Compound, Symmetry, System, experiment, Functional, Remark, Result
RbNa4CuO2Se, P4/mmm, on the lattice of KNa4CuO2Se, -, DFT (r2SCAN), -, lowest q = 0 optical phonon frequency ν_opt (minus sign if imaginary) 61.78 1/cm; mean clamped-ion dielectric constant 3.409; mean long-wavelength refractive index 1.846
Ge4SiC3, P3m1, -, -, MACE-MPA-0 (machine-learned potential), -, lowest q = 0 optical phonon frequency ν_opt (minus sign if imaginary) 42.25 1/cm
IrCaN, P42/mmc, -, -, HISS, doubtful: it relaxed to a cell whose proportions differ from the given one's by over 8%, lowest q = 0 optical phonon frequency ν_opt (minus sign if imaginary) 66.28 1/cm
ZrTiNi2Ge4, P4mm, -, -, hybrid DFT (HSE06), -, lowest q = 0 optical phonon frequency ν_opt (minus sign if imaginary) 94.37 1/cm
Ni2BaSi, R-3m, -, -, DFT (PBEsol), -, lowest q = 0 optical phonon frequency ν_opt (minus sign if imaginary) 58.16 1/cm; ρph(300 K) in the ab plane 13.65 μΩ·cm; c-axis ρe-ph at room temperature 90.48 μΩ·cm; EPC constant λ 0.428; electron MFP at room temperature 5.541 nm
Pd7Co, I4/mmm, -, -, MACE-MPA-0 (machine-learned potential), -, lowest q = 0 optical phonon frequency ν_opt (minus sign if imaginary) 95.75 1/cm
In3CdBa, I4mm, -, -, DFT (PBEsol), -, lowest q = 0 optical phonon frequency ν_opt (minus sign if imaginary) 40.71 1/cm; ρph(300 K) in the ab plane 17.85 μΩ·cm; c-axis ρe-ph at room temperature 36.60 μΩ·cm; EPC constant λ 0.448; electron MFP at room temperature 8.520 nm
Cd2ZnS2Te, P3m1, -, -, DFT (r2SCAN), -, lowest q = 0 optical phonon frequency ν_opt (minus sign if imaginary) 31.61 1/cm; mean κ_lat (T = 300 K) 3.109 W/(m·K); 300 K lattice thermal conductivity (LTC) transverse to the c axis 3.061 W/(m·K); κL along the c axis at room temperature 3.204 W/(m·K); directionally averaged lattice thermal conductivity at room temperature without isotope scattering 3.159 W/(m·K)
NiSbO2, C2221, +2% uniaxial strain along [100], -, DFT (r2SCAN), -, lowest q = 0 optical phonon frequency ν_opt (minus sign if imaginary) 54.05 1/cm
Al3NiTi2, R-3m, -, -, DFT (PBEsol), -, lowest q = 0 optical phonon frequency ν_opt (minus sign if imaginary) 114.2 1/cm
ZnCuAgSiTe4, I-4, -, -, DFT (PBEsol), -, lowest q = 0 optical phonon frequency ν_opt (minus sign if imaginary) 37.93 1/cm
SiN2, Pa-3, +1% uniaxial strain along [111], -, N12, -, lowest q = 0 optical phonon frequency ν_opt (minus sign if imaginary) 414.2 1/cm; mean clamped-ion dielectric constant 5.429; mean long-wavelength refractive index 2.330; ne − no 0.015
NiBaAs2, Cmcm, -, -, hybrid DFT (HSE06), -, lowest q = 0 optical phonon frequency ν_opt (minus sign if imaginary) 63.17 1/cm
SnIn2TeO8, Cmmm, at 6 GPa, -, hybrid DFT (HSE06), -, lowest q = 0 optical phonon frequency ν_opt (minus sign if imaginary) 82.06 1/cm
GaAlSc4N2, P-6m2, -, -, DFT (PBEsol), -, lowest q = 0 optical phonon frequency ν_opt (minus sign if imaginary) 83.19 1/cm; ρph(300 K) in the ab plane 25.41 μΩ·cm; EPC constant λ 0.620; electron MFP at room temperature 4.045 nm
TiGeSi2O8, Immm, "+1.6% biaxial strain in the (001) plane, other dimensions held", -, DFT (PBEsol), -, lowest q = 0 optical phonon frequency ν_opt (minus sign if imaginary) 115.1 1/cm; mean clamped-ion dielectric constant 4.912; mean long-wavelength refractive index 2.216
Ba2Br5, Ibam, "-2.25% biaxial strain in the (001) plane, other dimensions held", -, DFT (r2SCAN), -, lowest q = 0 optical phonon frequency ν_opt (minus sign if imaginary) 46.16 1/cm
AgSeO3, P21/m, -, -, hybrid DFT (HSE06), -, lowest q = 0 optical phonon frequency ν_opt (minus sign if imaginary) -85.86 1/cm
3R-molybdenum diselenide, -, -, "MoSe2 (P63/mmc): thermal conductivity = 30 W/(m K) (in the basal plane, 295 K, frequency-domain magneto-optical Kerr effect), thermal conductivity = 35 W/(m K) (in the basal plane, 295 K, time-domain thermoreflectance), thermal conductivity = 2.5 W/(m K) (along c, 295 K, time-domain thermoreflectance)", rev-vdW-DF2, -, lowest q = 0 optical phonon frequency ν_opt (minus sign if imaginary) 165.0 1/cm; mean κ_lat (T = 300 K) 29.20 W/(m·K); 300 K lattice thermal conductivity (LTC) transverse to the c axis 42.33 W/(m·K); κL along the c axis at room temperature 2.924 W/(m·K); directionally averaged lattice thermal conductivity at room temperature without isotope scattering 31.81 W/(m·K)
LaPtSn, P-6m2, -2.4% biaxial strain in the (11-20) plane, -, DFT (PBEsol), -, lowest q = 0 optical phonon frequency ν_opt (minus sign if imaginary) 83.47 1/cm
Ga6P3As2Sb, Pmm2, -, -, DFT (r2SCAN), -, lowest q = 0 optical phonon frequency ν_opt (minus sign if imaginary) 51.74 1/cm; mean κ_lat (T = 300 K) 26.33 W/(m·K); directionally averaged lattice thermal conductivity at room temperature without isotope scattering 27.01 W/(m·K)
TiPt2Se5Te, Cm, -, -, rVV10, -, lowest q = 0 optical phonon frequency ν_opt (minus sign if imaginary) 36.55 1/cm
Sn3Pt3Zr2Hf, Amm2, -, -, DFT (r2SCAN), -, lowest q = 0 optical phonon frequency ν_opt (minus sign if imaginary) -57.56 1/cm
In4GaP2As3, Imm2, -, -, SOGGA11, -, lowest q = 0 optical phonon frequency ν_opt (minus sign if imaginary) 24.23 1/cm